crystal & space group & case & measured & method & remark & computed bandgap energy [eV] \\
\hline
Br2 Cl2 H2 Li1 Rb1 & C2 & C2-ordered, unlike-pair fraction 67% & - & HSE06 & - & 5.65 \\
Ag1 Cr1 Te2 & Cm & - & - & r2SCAN & not the ground state & 0.00 \\
Ag1 Cl2 F4 Fr1 Sn1 & C2 & (001)-plane biaxial strain: +1.6% & - & r2SCAN+rVV10 & - & 2.99 \\
Ag2FeSnS4 & Fmm2 & - & - & PBEsol & doubtful: the gap is so narrow that the bands may be crossed or inverted & 0.04 \\
ordered HgSe0.125Te0.875 & Fmm2 & - & - & CAM-B3LYP & doubtful: the run may have ended in a false, metastable or unconverged electronic or spin state & 0.70 \\
ordered ZrS1.5Se0.5 & Fmm2 & - & - & HSE06+D3(BJ) & - & 0.00 \\
C1 Cr1 V1 & P-31m & - & - & PBEsol & - & 0.00 \\
Ag1 F6 Rb2 Tl1 & C2/m & uniaxial [100] strain of -1% & - & PBEsol+D3 & - & 0.94 \\
FeBi2F8 & C2/m & +1.5% biaxial strain in the (001) plane, other dimensions held & - & r2SCAN+rVV10 & - & 0.96 \\
FeAl (iron monoaluminide) & Pm-3m & - & band gap 0 eV (metallic, no gap) & HSE06 & - & 0.00 \\
Al1 Ni1 O3 & R3c & with the lattice vectors of TiNiO3 & - & HSE06 & - & 0.00 \\
C2H6Br2SSe & P21/c & at 1.5 GPa & - & TASK & - & 2.94 \\
Hf2TiVO8 & Imm2 & - & - & HSE06 & - & 2.31 \\
Hg2 Pd1 Zr1 & P4/mmm & - & - & r2SCAN & - & 0.00 \\
LiYBr4 & P2/m & +2% uniaxial strain along [010], other dimensions held & - & HSEsol & - & 4.29 \\
Ga3Al2P4Sb & Imm2 & +4.5% biaxial strain in the (001) plane, other dimensions held & - & HSE06 & - & 1.39 \\
C2 Co6 Ga1 Mg1 & Fm-3m & uniaxial [111] strain of +3% & - & BEEF-vdW & - & 0.00 \\
Cu2GeS3 (copper germanium sulphide) & Imm2 & - & Cu2GeS3 (Cc): band gap 1.65 eV (powder, 295 K, quantum-efficiency edge) & WC & - & 0.00 \\
Cs2PdS2 & Cmc21 & -3.6% biaxial strain in the (100) plane, other dimensions held & - & evGW0@r2SCAN & - & 2.68 \\
Be1 Ge2 N4 Zn1 & Ama2 & - & - & r2SCAN & - & 2.08 \\
C6H10O6 & C2 & under 2 GPa & - & HSE06+D3 & - & 5.99 \\
Nb8Ag & I4/mmm & - & - & HISS & - & 0.00 \\
Ag2 As1 Cu1 S4 & Ama2 & - & - & M06-SX & - & 0.00 \\
A15 V3Si & Pm-3n & +1.5% uniaxial strain along [111], other dimensions held & unstrained V3Si (Pm-3n): band gap 0 eV (a metal, no gap) & r2SCAN & - & 0.00 \\
Bi3 Mn2 O9 Ru1 & C2/m & - & - & BEEF-vdW & - & 0.00 \\
Pt5 S1 Se8 Te1 & P3m1 & - & - & r2SCAN & - & 0.00 \\
Fe13 Ge3 & Pm-3m & - & - & HISS & - & 0.00 \\
Mn1 Ni3 Pt1 & I4mm & - & - & HSE06 & not the ground state & 0.00 \\
C6H16CoN10O8 & P-1 & (001)-plane biaxial strain: +3.6% & - & r2SCAN0 & - & 6.42 \\
Hf1 Nb2 O9 Pb3 & P-3m1 & - & - & PBEsol & - & 0.00 \\
Ba1 Na1 P1 & F-43m & - & - & RS-DDH & - & 1.97 \\
Ga3 In5 Se4 Te4 & P3m1 & under biaxial strain of -1.5% in the (0001) plane, other dimensions fixed & - & r2SCAN+D3(BJ) & - & 0.53 \\